First-principles data

DFT-PBEsol gives C54-TiSi2 (+1% uniaxial deformation along [010]) an average volume per atom of 14.0 A^3/atom. Measurements on unstrained TiSi2 (Fddd) find a volume of 14.14 Å³/atom (diffraction).
MACE-MPA-0 (machine-learned potential) predicts that In4P3As (Amm2) (-1% uniaxial deformation along [001]) has an average volume per atom of 27.3 A^3/atom.
DFT-PBEsol predicts that IrPtNi6Si8 (Pm) ((001)-plane biaxial strain: +2.4%) has an average volume per atom of 12.8 A^3/atom.
MACE-MPA-0+D3(BJ) (machine-learned potential) gives AlB3N4 (Pmm2) (at 1.5 GPa) an average volume per atom of 9.8 A^3/atom.